Simulation summary

| Compound | Space group | Case | Functional | Remark | Theoretical direct gap Eg,dir [eV] | observed |
|---|---|---|---|---|---|---|
| O5SnW | Cc, No. 9 | under an applied pressure of 2 GPa | HSE06@PBE | - | 3.480 | - |
| HfO4Sn | Pnc2, No. 30 | - | PBE0@PBE | - | 5.569 | - |
| zinc-blende silicon carbide | - | - | HSE06 | - | 5.721 | smallest direct gap 6.0 eV (cubic, 300 K) |
| AlAs3In4P2 | I-4m2, No. 119 | - | AM05 | - | 0.445 | - |
| P6PbSn2Zn3 | P-4m2, No. 115 | - | HSE03 | - | 0.689 | - |
| ordered Sn0.125Si0.875 | Pmm2, No. 25 | - | PBE+D2 | - | 0.416 | - |
| Ga4S2SeTe | - | two-dimensional structure | PBEsol+D3(BJ) | - | 1.506 | - |
| ordered Sn0.5Si0.5O2 | Cmmm, No. 65 | - | GW (G0W0 from LDA) | - | 4.273 | - |
| Br2CdI2Mg | Pmm2, No. 25 | applied [010]–[001] shear of +2.4% | HSE06@PBE | - | 3.351 | - |
| ordered Si0.5Ge0.5 | Pmma, No. 51 | under biaxial strain of -2% in the (010) plane | rSCAN | - | 0.550 | - |
| LaLuSc2O6 | P-3m1 | +1% biaxial strain in the (0001) plane | PBE | - | 3.096 | - |
| AgGaMg2Se4 | Pmn2_1, No. 31 | under biaxial strain of +1.2% in the (010) plane | HSE06@PBE | - | 2.401 | - |
| FH2La | P6/mmm, No. 191 | under uniaxial strain of -0.8% in the [11-20] direction | WC | - | 2.414 | - |
| delta-AlHO2 | Pmn2_1, No. 31 | - | optB86b-vdW | - | 6.109 | - |
| h-boron nitride | P6_3/mmc, No. 194 | applied [11-20]–[1-100] shear of +1.12% | GFN1-xTB (tight binding) | - | 3.349 | BN (hexagonal (layered), P63/mmc): smallest direct gap 6.42 eV (film, 300 K, photocurrent excitation spectroscopy) |
| CZTS | Pmn2_1, No. 31 | - | WC | doubtful: the gap is so narrow that the bands may be crossed or inverted | 0.043 | - |
| spinel zinc indate | Fd-3m, No. 227 | - | PBE0@PBE | - | 3.771 | - |
| hafnium carbide | P6_3mc, No. 186 | P63mc starting geometry (form 1) | HSE06@PBE | - | 1.600 | - |
| andalusite (Al2O5Si) | - | - | PBE0@PBE | - | 7.612 | band gap 9.2 eV (andalusite, 300 K, normal-incidence specular reflectance) |
| Mg2SnSiO6 | R3 | - | PBE0@PBE | - | 6.109 | - |
| γ-tellurium dioxide | P2_12_12_1, No. 19 | +1.5% biaxial strain parallel to (001), zero out-of-plane strain | HSE06@PBE | - | 4.375 | unstrained TeO2 (alpha-TeO2 (paratellurite), P41212): smallest direct gap 3.79 eV (powder, diffuse reflectance spectroscopy) |
| Cd2Be2ZnTe5 | R3m | - | PBEsol | - | 1.218 | - |
| CdMgO3Zn | Imm2, No. 44 | - | AM05 | - | 0.748 | - |
| Ba3HfO9Sn2 | P-3m1, No. 164 | - | PBE | - | 2.881 | - |